Simulation summary

orthorhombic AlNa3CSe [Ima2, #46], +1% biaxial strain parallel to (001) | PBEsol | calculated smallest direct gap: 0.909 eV
hexagonal Ti [P6/mmm, #191], pressurized to 6 GPa | r2SCAN | calculated band gap: 0.0 eV [experiment: Ti (hexagonal) at ambient pressure: band gap = 0 eV (a metal, no gap)]
orthorhombic AlGa2As3 [Imm2, #44] | LDA | calculated smallest direct gap: 0.933 eV
tetragonal Al2LuYO6 [I-42m, #121] | MACE-MPA-0 (machine-learned potential) | volume: 10 Å³ per atom
orthorhombic CuY2NaS4 [Cmcm, #63] | r²SCAN+rVV10 | energy of formation: -1.9 eV per atom
rock-salt LaTe [Fm-3m] | r2SCAN | density of states within about 0.2 eV of the Fermi level: 0.684 states/eV per atom | mean Fermi velocity: 6.593 10⁵ m/s
wurtzite GaN [P63mc, #186], +3% (0001) biaxial strain, out-of-plane dimension fixed | PBE | mean distance to the nearest neighbour: 1.996 Å | shortest distance from Ga to its first shell of neighbours: 1.996 Å | longest distance from Ga to its first shell of neighbours: 2.014 Å
trigonal Na2PO8Cl [P3, #143], under uniaxial strain of +1.5% in the [0001] direction | RPBE (remark: doubtful: it relaxed to a cell whose proportions differ from the given one's by over 8%) | volume: 24 Å³ per atom
pyrite-type PtP2 [Pa-3], -1.5% biaxial strain in the (001) plane | r2SCAN (remark: doubtful) | mean electron mass: 0.25 electron masses
trigonal WCs4SO6 [P3, #143] | HSE06@PBE | calculated band gap: 3.5 eV
tetragonal Ni3Co3FeMn [P4mm, #99] | r²SCAN+rVV10 | net moment: 1.7 μB per atom
trigonal CrSe2 [P-3m1, #164], +1.5% biaxial strain parallel to (0001) | rev-vdW-DF2 | net moment: 0.7 μB per atom
tetragonal ordered Hf0.5Ti0.5O2 [I-4m2, #119], applied [110]–[001] shear of +2.25% | rSCAN (remark: doubtful) | hole mass (harmonic mean over directions): 2.574 m_e
cubic SrTiO3 [Pm-3m] | PW91 | mean electron mass: 0.54 electron masses [experiment: electron mass = 1.5 mₑ (a cyclotron mass, at a low temperature, by quantum oscillations, on electron-doped single crystals)]
tetragonal GaNaSe2 [I4/mcm, #140] | PET-OMat-S (machine-learned potential) (remark: without LO-TO splitting) | top optical phonon: 267 cm⁻¹
tetragonal AgAsO2 [P4mm, #99] | LDA (remark: doubtful) | density of states within about 0.2 eV of the Fermi level: 0.149 states/eV per atom
InGaP2 [Pmc21] | PBE | density: 4.351 g/cm³ | mean distance to the nearest neighbour: 2.433 Å | lattice constant a: 4.032 Å | lattice constant b: 7.018 Å | lattice constant c: 6.649 Å | mean distance from the P site to its 4 nearest neighbours: 2.483 Å
cubic NaRbSe [F-43m, #216] | r2SCAN | volume: 36 Å³ per atom
L12 TiZn3 [Pm-3m] | WC | bulk modulus: 117 GPa
WO3 [P-421m] | PBE (remark: doubtful) | hole mass (harmonic mean over directions): 1.730 m_e
trigonal Al3PAsSb [P3m1, #156] | PBEsol | volume: 24 Å³ per atom
hexagonal NbScSe4 [P-6m2, #187], +2.4% biaxial strain parallel to (0001) | PBE+D3(BJ) | lattice constant a: 3.539 Å | lattice constant c: 12.48 Å | density: 5.569 g/cm³ | mean distance to the nearest neighbour: 2.651 Å | shortest distance from Sc to its first shell of neighbours: 2.682 Å | longest distance from Sc to its first shell of neighbours: 2.682 Å
monoclinic ordered Hf0.25Ti0.75N [C2/m, #12], -2% biaxial strain parallel to (100) | r2SCAN | volume: 10 Å³ per atom
monoclinic ordered Ta0.25Nb0.75P [C2, #5] | PBE (remark: doubtful: it includes the strain energy of another functional's geometry) | energy of formation: -1.0 eV per atom
rutile SnO2 | r2SCAN | calculated band gap: 1.7 eV [experiment: band gap = 3.7 eV (n-type)]
WC-type NbN, -3% biaxial strain parallel to (0001) | LAK | density of states within about 0.2 eV of the Fermi level: 0.053 states/eV per atom | energy relative to the unstrained cell: 49.58 meV/atom | mean in-plane stress, positive in tension: -24.81 GPa
half-Heusler MnPtSn [F-43m], +2% biaxial strain in the (111) plane, other dimensions held | PBEsol | net moment: 1.2 μB per atom [experiment: unstrained MnPtSn (F-43m): saturation moment per atom = 1.17 μB (ground state)]
In3AlAs4 [Cm] | PBEsol | density: 5.210 g/cm³ | mean distance to the nearest neighbour: 2.543 Å | lattice constant a: 14.02 Å | lattice constant b: 4.232 Å | lattice constant c: 7.323 Å | β of the conventional cell: 100.0 °
tetragonal AuHf2 [I4/mmm, #139], -1.5% biaxial strain parallel to (001) | PBEsol | lattice constant a: 3.161 Å | lattice constant c: 11.78 Å | density: 15.63 g/cm³ | mean distance to the nearest neighbour: 2.941 Å | shortest distance from Au to its first shell of neighbours: 2.941 Å | longest distance from Au to its first shell of neighbours: 3.161 Å [experiment: unstrained AuHf2 (I4/mmm): a = 3.231, c = 11.606 Å (X-ray powder diffraction)]
trigonal Sn2AuLi [P-3m1, #164], under uniaxial strain of -1% in the [0001] direction | TPSS | volume: 22 Å³ per atom
SiGe5N8 [Pm], +1.5% biaxial strain in the (001) plane, other dimensions held | r2SCAN | mean electron mass: 0.27 electron masses
MgAl3 [Cmmm] | PET-OMat-S (machine-learned potential) | lowest optical phonon at the zone centre (negative if imaginary): 91.31 cm⁻¹